First-principles data

DFT (PBEsol) gives Mg4ZnCdO6 (C2/m, no. 12) a static dielectric constant κ of 16.6. DFT (PBEsol) predicts that SrCaMgAsP (Cmc21) (remark: doubtful) has a static dielectric constant κ of 17.6. DFT (PBEsol) predicts that CsHO (Cmc21, no. 36) ((001) plane strained biaxially by +1.5%) has a static dielectric constant κ of 13.3. DFT (PBEsol) predicts that Sr2AuP (Fm-3m, no. 225) (remark: doubtful: two programs disagree under PBEsol) has a static dielectric constant κ of 42.8. r2SCAN meta-GGA gives Rb2NaGaI4 (P2/m, no. 10) (lattice parameters set to K2NaGaI4 values) a static dielectric constant κ of 9.3. DFT (PBEsol) gives LiTaSe2 (P-6m2, no. 187) a static dielectric constant κ of 19.2. N12 gives Rb2LiInF6 (Fm-3m, no. 225) a static dielectric constant κ of 8.6. DFT (PBEsol) gives CaB2SiO6 (R-3, no. 148) ((11-20) plane strained biaxially by +1%) a static dielectric constant κ of 9.2. r2SCAN+D4 predicts that BeCu2SiS4 (I-42m, no. 121) ((100) plane strained biaxially by +1%) has a static dielectric constant κ of 8.6. r2SCAN meta-GGA predicts that LiInSSe (I212121, no. 24) (ε = +3% along [100], all other strain components zero) has a static dielectric constant κ of 8.1. Measurements on unstrained Si3N4 (P63/m) find a static permittivity of 7.9 (ceramic, hot-pressed, at 10 GHz). r2SCAN meta-GGA predicts that β-Si3N4 (P63/m, no. 176) (-0.75% axial strain in the [11-20] direction) has a static dielectric constant κ of 7.7. DFT (PBEsol) predicts that BaV2PdO8 (P-3, no. 147) ((11-20) plane strained biaxially by +1%) has a static dielectric constant κ of 13.3. DFT-LDA predicts that CdSiN2 (I-42d, no. 122) ((001) plane strained biaxially by +1.2%) has a static dielectric constant κ of 11.3. Experimentally, BaO (Fm-3m) has a static permittivity of 34 (dielectric measurement up to radio frequencies). r2SCAN+D3(BJ)-ATM predicts that BaO (P63mc, no. 186) has a static dielectric constant κ of 15.1. DFT (PBEsol) gives MgTiIrGa (F-43m) (remark: doubtful) a static dielectric constant κ of 36.9. DFT (PBEsol) predicts that Cs2SiAsP (Ima2, no. 46) has a static dielectric constant κ of 10.7. r2SCAN meta-GGA predicts that ZnAl2SiN4 (I-42m, no. 121) has a static dielectric constant κ of 8.5. DFT (PBEsol) predicts that Cs3InP2 (Ibam, no. 72) (remark: doubtful) has a static dielectric constant κ of 13.9. r2SCAN meta-GGA predicts that AgGaSnSe4 (I-4) has a static dielectric constant κ of 10.4. r2SCAN+D3(BJ)-ATM predicts that CsIBr6 (R-3m, no. 166) has a static dielectric constant κ of 11.1. r2SCAN meta-GGA predicts that LaLuCu2O2Se2 (P4mm, no. 99) ((100) plane strained biaxially by +1%) has a static dielectric constant κ of 22.6. DFT-LDA gives CuPN2 (I-42d) a static dielectric constant κ of 10.7. DFT (PBEsol) predicts that PbB2SiO6 (R-3, no. 148) has a static dielectric constant κ of 16.0. DFT (PBEsol) predicts that LaHfNbO6 (P-31c, no. 163) ((0001) plane strained biaxially by +1%) has a static dielectric constant κ of 31.9.